DFT results

compound & space group & case & theory & remark & result & experiment \\
\hline
trigonal InSbTe & P-3m1 & - & r2SCAN+rVV10 & - & cell volume per atom 29.7 Å³/atom & - \\
zinc-blende ZnS & F-43m & - & r²SCAN & - & magnetic moment per atom 0.00 Bohr magnetons per atom & - \\
orthorhombic BaTa3Nb5O14 & Pmc21 & - & Meep, on r2SCAN with the gap of HSE06 & - & wire-grid polarizer extinction ratio at 248 nm 16.6 dB; pass-axis transmittance of the wire grid at 248 nm 57 % & - \\
orthorhombic Zr3N4 & - & - & r²SCAN & - & bulk modulus 206 GPa & Zr3N4 (cubic (c-Zr3N4), I-43d): bulk modulus = 219 GPa \\
Mg2GaO2(BO3) & C2/c & - & r²SCAN & - & theoretical direct band gap 4.60 eV & - \\
rhombohedral CaMnO3 & R-3 & - & r2SCAN+U & - & heat of formation -2.50 eV atom⁻¹ & CaMnO3 (Pnma): formation enthalpy = -1238 kJ/mol, or -2.566 eV/atom (powder) \\
Ba4PdSb2 & I-42d & (211) surface & r²SCAN & perhaps lowered by a distortion & E_surf 0.48 J/m2 & - \\
ScZr4Os5 & C2/m & (20-1) surface & r²SCAN & - & vacuum work function 3.82 eV & - \\
monoclinic Cs4HgCdSn2(010) surface & C2/m & - & r2SCAN+rVV10 & - & VBM depth below vacuum 1.66 eV & - \\
Ta2W3Si10 & I4/mmm & gap: HSE06, wavelength: 365, period: 100, width: 28, height: 150 & Meep, on r2SCAN & - & wire-grid polarizer extinction ratio at 365 nm 66.1 dB; pass-axis transmittance of the wire grid at 365 nm 62 % & - \\
CsHgScTeSe2 & Cmcm & - & HSEsol & - & heat of formation -1.21 eV atom⁻¹ & - \\
tetragonal Ag4MoO4 & I-4 & carriers: holes & HSE06 with spin-orbit coupling where it matters, averaged at 300 K, over all directions & - & average hole effective mass (HSE06) 0.22 m_0 & - \\